DFT (r2SCAN) predicts that LaThMg₄ (space group F-43m, No. 216) has a mass per unit volume of 4.78 g/cm³, an E_hull (compound itself excluded from the hull) of 54 meV atom⁻¹, a cohesive energy of 2.84 eV/atom and a total density of states (TDOS) at EF of 1.06 per eV per atom.

r2SCAN+U, scaled to measurement predicts that Cs₃CdBr₄Cl (space group I4/mcm, No. 140) has a Mn²⁺ emission energy (r2SCAN+U) of 2.33 eV.

DFT (r2SCAN) gives the (11-22) CaLaSi surface (space group P6₃/mmc, No. 194) a workfunction of 2.63 eV.

DFT (LDA) predicts that β-Li3N (space group P63/mmc) (compare: structure) has a volume V calculated within the local density approximation (LDA) of 7.95 Å³/atom and an E_f (LDA) of -0.577 eV/atom. Measurements on Li3N (P6/mmm) find a volume of 11.36 Å³/atom (diffraction) and a formation enthalpy of -165 kJ/mol, or -0.428 eV/atom (298 K).

DFT (r2SCAN) predicts that corderoite (Hg3S2Cl2) (space group I213) has a formation energy from the elements of -0.54 eV/atom.

Our DFT code (PBEsol) predicts that HfO2: polar orthorhombic HfO2 with 1 Al and 3 H added, and 1 Hf removed, structure fab42d has an energy relative to the starting structure of 0.56 eV.

r2SCAN+rVV10 predicts that ThTe₂ (space group P6₃/m, No. 176) has a calculated smallest direct gap of 0.41 eV.

DFT (r2SCAN) predicts that the (001) Na₂Pd₂Ag surface (space group Immm, No. 71) has a workfunction of 2.44 eV.

DFT (r2SCAN) gives ZrNiP (space group Pnma, No. 62) a mass per unit volume of 7.11 g/cm³, an E_hull (compound itself excluded from the hull) of 64 meV atom⁻¹, a cohesive energy of 5.77 eV/atom and a total density of states (TDOS) at EF of 0.45 per eV per atom.

r2SCAN+rVV10 predicts that CsInI₂ (space group R-3m, No. 166) has a mass per unit volume of 4.30 g/cm³, an E_hull (compound itself excluded from the hull) of 73 meV atom⁻¹ and a cohesive energy of 2.67 eV/atom.

r2SCAN+rVV10 predicts that CuCdI₃ (space group P-31m, No. 162) has a mass per unit volume of 5.69 g/cm³, an E_hull (compound itself excluded from the hull) of 29 meV atom⁻¹ and a cohesive energy of 2.44 eV/atom.

DFT (r2SCAN) predicts that the (103) SrNi₂As₂ surface (space group I4/mmm, No. 139) (no spin) has a workfunction of 3.76 eV.

DFT (PBE) predicts that YAsTe (space group Cmcm, No. 63) has a mass per unit volume of 5.37 g/cm³, a cohesive energy of 4.31 eV/atom and a total density of states (TDOS) at EF of 0.37 per eV per atom.

DFT (r2SCAN) gives the (100) Mg₂Au surface (space group Pnma, No. 62) a workfunction of 3.47 eV.

RPBE predicts that Au₃In/Ag(111) (ε = −1.5%, T = 250 °C, p = 1 Pa) has a lowest energy of exchange with the subsurface layer of 0.04 eV, an activation energy for O + H of 0.50 eV and an energy barrier for the OH + H reaction of 0.28 eV.

DFT (r2SCAN) predicts that CaRh₃ (space group R-3m, No. 166) has a net magnetic moment μ of 0.00 μB/atom.

r2SCAN+rVV10 predicts that KRu2As2 (space group I4/mmm) has a net magnetic moment μ of 0.00 μB/atom.

DFT (r2SCAN) gives K2NiF4-type Cs2CdCl4 (space group I4/mmm) a high-frequency dielectric constant ε∞ (r2SCAN) of 2.74.

DFT (r2SCAN) predicts that LaNi2Cu3 (space group P6/mmm) has a formation energy from the elements of -0.20 eV/atom. Experiment gives it a formation enthalpy of -107.5 kJ/mol (298 K).

DFT (r2SCAN) gives CaRh₂O₄ (space group P2₁/m, No. 11) a formation energy from the elements of -1.61 eV/atom.

r2SCAN+rVV10 gives the (102) Y₂CuO₂Br₃ surface (space group P2₁/m, No. 11) (remark: perhaps lowered by a distortion) a surface energy σ of 0.51 J/m².

DFT (r2SCAN) gives CaBe2(PO4)2 (space group P21/c) a formation energy from the elements of -2.91 eV/atom.

DFT (PBEsol) gives Tl knocked out of InSb at −1% strain a Frenkel pair formation energy of 2.15 eV.

VASP (PBE) gives homoepitaxial growth of Ag on Ag(100) strained by +2%, at 272 K and a flux of 0.1 ML s⁻¹ a terrace migration energy Em of 0.470 eV, a step-descent barrier of 0.600 eV, a decimal logarithm of the island density per square centimetre of 12.52, a seed-layer fraction not covered at 1 monolayers of 31.1 % and a share of atoms swapped into the seed layer of 0.0 %.

DFT (r2SCAN) gives Lu₂MgNiCd (space group P4mm, No. 99) a cell volume per atom of 21.2 Å³/atom.

DFT (PBEsol) gives a 2.6 µm wurtzite AlGa₃N₄ layer with a doping concentration of 1×10¹⁶ cm⁻³ a formation energy relative to the binaries of 4.1 meV atom⁻¹.

DFT (r2SCAN) gives the (111) Pd₂ZrGa surface (space group Fm-3m, No. 225) a surface energy σ of 1.55 J/m².

DFT (PBEsol) gives KNaMoO4 (space group Fdd2) a formation energy from the elements of -2.10 eV/atom.

DFT (r2SCAN) predicts that Ca₅S₃Cl₄ (space group C2/m, No. 12) has a mass per unit volume of 2.22 g/cm³, an E_hull (compound itself excluded from the hull) of 43 meV atom⁻¹ and a cohesive energy of 4.60 eV/atom.

DFT (r2SCAN) predicts that the (101) ThCr2Si2-type BaPd₂As₂ surface has a workfunction of 4.41 eV.

VASP (PBE, rigid bands) predicts that H|Si1Ge1Si2|CH3 at +1% strain with 19×10¹² electrons per cm² has an energy-gap Stark shift of 82 meV, a Vg of 2.40 V and a SiO₂-equivalent thickness of the total gate capacitance of 1.75 nm.

DFT (PBE) predicts that the (211) Ca₃SbO surface (space group Pm-3m, No. 221) has a workfunction of 2.81 eV.